rSCAN run on RhGe₂ in Fm3̄m finished: volume per atom = 17.0 Å3/atom
DFT (PBEsol) run on MgZnO₂ in C2/m, +1.5% biaxial strain in the (001) plane finished: volume per atom = 9.7 Å3/atom
PET-MAD-S 1.6 (machine-learned potential) run on Fr₂AsOF₅ in I4mm finished: volume per atom = 21.1 Å3/atom
r2SCAN meta-GGA run on Zn2CdO3 in Cmc21 finished: volume per atom = 13.1 Å3/atom
PET-MAD-S 1.6 (machine-learned potential) run on NiAs-type niobium monosulfide, +1.5% uniaxial strain along [1-100] finished: volume per atom = 15.8 Å3/atom [experiment: unstrained NbS (P63/mmc): volume 15.42 Å³/atom (diffraction)]
PET-OMat-S (machine-learned potential) run on MnFe4Pt4Ni in P4mm finished: volume per atom = 13.7 Å3/atom
DFT (PBEsol) run on NbRh2Zn in I4/mmm finished: volume per atom = 14.3 Å3/atom
r2SCAN meta-GGA run on Cd₃NbAu₄ in P4/mmm finished: volume per atom = 18.4 Å3/atom
DFT (PBEsol) run on wurtsalt ZnZrN₂ finished: volume per atom = 12.1 Å3/atom
DFT-LDA run on NpRh2Si2 in I4/mmm finished: volume per atom = 15.6 Å3/atom
r2SCAN meta-GGA run on Mn₄Fe₃Al in Immm (remark: doubtful: it relaxed to a cell whose proportions differ from the given one's by over 8%) finished: volume per atom = 13.5 Å3/atom
SCAN run on tantalum phosphide (TaP) in I4₁md finished: volume per atom = 15.5 Å3/atom
HSE06 hybrid DFT run on silicon carbide (SiC) in P3m1, +2% uniaxial strain along [1-100] finished: volume per atom = 10.4 Å3/atom [experiment: unstrained SiC (R3m): volume 10.36 Å³/atom (diffraction)]
rev-vdW-DF2 run on HfSn₂SSe₅ in P3m1, +0.75% uniaxial strain along [1-100] finished: volume per atom = 25.5 Å3/atom
MACE-MPA-0 (machine-learned potential) run on PtNiCu₃Al₅ in P4mm finished: volume per atom = 13.2 Å3/atom
r2SCAN+rVV10 run on Zr₂Hf₂PtSe₁₀ in P3m1, -1.5% uniaxial strain along [11-20] finished: volume per atom = 24.5 Å3/atom
DFT (PBEsol) run on TiCoGe in Pnma finished: volume per atom = 13.4 Å3/atom
DFT (PBEsol) run on Nb₆Zn₇ in R3̄m finished: volume per atom = 15.1 Å3/atom
r2SCAN meta-GGA run on Al₅B₂P₂As₅ in R3m, +2% biaxial strain in the (0001) plane finished: volume per atom = 20.2 Å3/atom
DFT (PBEsol) run on MnFe₂CoNi in Fmm2 finished: volume per atom = 10.7 Å3/atom
r2SCAN meta-GGA run on ScNiC₂ in Amm2 finished: volume per atom = 10.6 Å3/atom
DFT (PBEsol) run on Ba₂GdSbO₆ double perovskite finished: volume per atom = 15.1 Å3/atom
CHGNet 0.3.0 (machine-learned potential) run on Mn₂₃C₆ in Fm3̄m, at 1.5 GPa finished: volume per atom = 9.7 Å3/atom [experiment: Mn23C6 (Fm-3m) at ambient pressure: volume 10.25 Å³/atom (298 K, diffraction)]
LAK run on Al3BiTe2 in I4/mmm finished: volume per atom = 26.3 Å3/atom